Simulation summary

| crystal | symmetry | system | theory | remark | result | lab value |
|---|---|---|---|---|---|---|
| hexagonal zinc telluride | P63mc, No. 186 | under +5.4% shear between [1-100] and [11-20] | DFT-HSE06 | - | theoretical minimum direct energy gap 2.116 eV | ZnTe (P63mc): band gap 2.3 eV (nanostructure, micro-photoluminescence of single nanowires at room temperature) |
| NbHfAgO5 | C2/c, No. 15 | - | DFT-r2SCAN | - | orientationally averaged electronic relative permittivity εr,∞ 3.980; n∞ (orientational average) 1.995 | - |
| ordered Zr2Si0.75Ge0.25 | P422, No. 89 | - | DFT-r2SCAN | - | lattice parameter a 6.645 Å; c 5.317 Å; ρ 6.272 g/cm^3; average distance from each atom to its closest neighbor 2.768 Å | - |
| Ge2N2O | Cmc21, No. 36 | under uniaxial strain of -1% in the [010] direction | HSE06+BSE | - | BSE refractive index at 589 nm 2.108 | Ge2N2O (phase not stated): refractive index 1.8 (film, GeO2 layer nitrided by long ammonia anneal) |
| ZrTaCN | R3m, No. 160 | - | DFT-PBEsol | - | formation energy from the elements -1.23 eV per atom | - |
| SnCd4S4Te | R3m, No. 160 | - | DFT-PBEsol | - | density of states within about 0.2 eV of the Fermi energy 0.142 states/eV per atom; arithmetic mean of the Voigt and Reuss shear moduli 29.15 GPa; VRH Young's modulus 77.10 GPa; elastic constant C11 109.8 GPa; elastic constant C12 54.00 GPa; elastic constant C13 54.11 GPa | - |
| BiAgCa | P63mc, No. 186 | - | DFT-r2SCAN | without LO-TO splitting | top zone-centre optical mode 203 cm-1 | - |
| SnLa2N | R-3m, No. 166 | - | DFT-PBEsol | - | lowest q = 0 optical phonon frequency ν_opt (minus sign if imaginary) 68.51 cm-1 | - |
| Ag2TeI4 | I4/m, No. 87 | (100) plane strained biaxially by +1.6%, remaining dimensions unchanged | DFT-HSE06 | without LO-TO splitting | top zone-centre optical mode 130 cm-1 | - |
| Au3Cu3As2 | Fmmm, No. 69 | - | PET-MAD-S 1.6 (machine-learned potential) | - | formation energy from the elements 0.44 eV per atom | - |
| Zn3Mg3GeS8 | C2/m, No. 12 | - | DFT-r2SCAN | - | formation energy from the elements -1.01 eV per atom | - |
| GaTlSSe | C2/m, No. 12 | under uniaxial strain of +1.5% in the [100] direction | SCAN+rVV10 | - | strain energy 0.908 meV/atom; axial stress under uniaxial loading (tensile positive) 0.617 GPa | - |
| GaNiPtHf | P-6m2, No. 187 | - | DFT-PBEsol | without LO-TO splitting | top zone-centre optical mode 242 cm-1 | - |
| ordered Sc0.5In0.5N | I41/amd, No. 141 | - | DFT-r2SCAN | - | atomic volume 12.1 Å3/atom | - |
| Ga2Te2BrI | Cm | on the lattice of Al2Te2BrI | HSE06+D3 | - | theoretical VBM–CBM gap 1.88 eV | - |
| Al2In4NSbAs4 | Pm, No. 6 | +1.5% axial strain along [100] at fixed cross-section | DFT-r2SCAN | - | theoretical VBM–CBM gap 0.00 eV | - |
| AlZnMg6 | Pm-3, No. 200 | - | MS-PBEl | - | theoretical VBM–CBM gap 0.00 eV | - |
| ordered Cs1.5K0.5LiP | Pm, No. 6 | - | DD-RSH-CAM | - | theoretical minimum direct energy gap 2.000 eV | - |
| MgC2 (magnesium acetylide) | P42/mnm, No. 136 | +1% biaxial strain parallel to (001) | DFT-PBEsol | - | atomic volume 12.7 Å3/atom | - |
| ordered Mg0.5Hg0.5Te0.75Se0.25 | Cm, No. 8 | - | DFT-PBEsol | - | formation energy from the elements -0.54 eV per atom | - |
| Pb4HgSe3Te2 | R3m | - | DFT-HSE06 | doubtful: the cells may differ in a second way, such as a distortion that only some of them made, so their differences needn't come from the stated change | theoretical VBM–CBM gap 1.00 eV | - |
| AuIr2Sc4 | R-3m, No. 166 | - | DFT-HSE06 | - | theoretical VBM–CBM gap 0.00 eV | - |
| Ni2LaSi2 | I4/mmm, No. 139 | - | DFT-r2SCAN | doubtful; without LO-TO splitting | top zone-centre optical mode 334 cm-1 | - |
| InScSe2 | R3m, No. 160 | - | DFT-PBEsol | - | atomic volume 24.3 Å3/atom | - |